DFT results

Within DFT (PBE), ordered PdGe0.5Si0.5 (No. 26) is found to have a density of states N(E) averaged over approximately E_F ± 0.4 eV of 0.278 states/eV per atom.

Co2AgCuSn4 (P2/m) was studied in r²SCAN+rVV10, where its density of states N(E) averaged over approximately E_F ± 0.4 eV equals 0.581 states/eV per atom.

Within revPBE, MnCoPt3Ni3 (No. 25) (periodic 1/1 multilayer) is found to have a density of states N(E) averaged over approximately E_F ± 0.4 eV of 1.100 states/eV per atom, a spin polarization near E_F of -39.64 % and a maximum spin magnetic moment on a single atom of 3.622 μ_B.

Ta4CN2 (No. 119) was studied in rSCAN, where its density of states N(E) averaged over approximately E_F ± 0.4 eV equals 0.367 states/eV per atom.

TaNbAsP (Imm2) was studied in PW91, where its density of states N(E) averaged over approximately E_F ± 0.4 eV equals 0.242 states/eV per atom.

L12 Ni3Fe (No. 221) was studied in SCAN, where its density of states N(E) averaged over approximately E_F ± 0.4 eV equals 0.592 states/eV per atom, its spin polarization near E_F equals -56.25 % and its maximum spin magnetic moment on a single atom equals 3.199 μ_B. In experiments on it, the ordered moment is 2.97 μB (for Fe, neutron diffraction).

Within revPBE, W6ReMo (P2/m) (2 + 2 superlattice) is found to have a density of states N(E) averaged over approximately E_F ± 0.4 eV of 0.602 states/eV per atom.

Within RPBE, TaTiNb2C2 (No. 156) (periodic 2/2 multilayer) is found to have a density of states N(E) averaged over approximately E_F ± 0.4 eV of 0.587 states/eV per atom.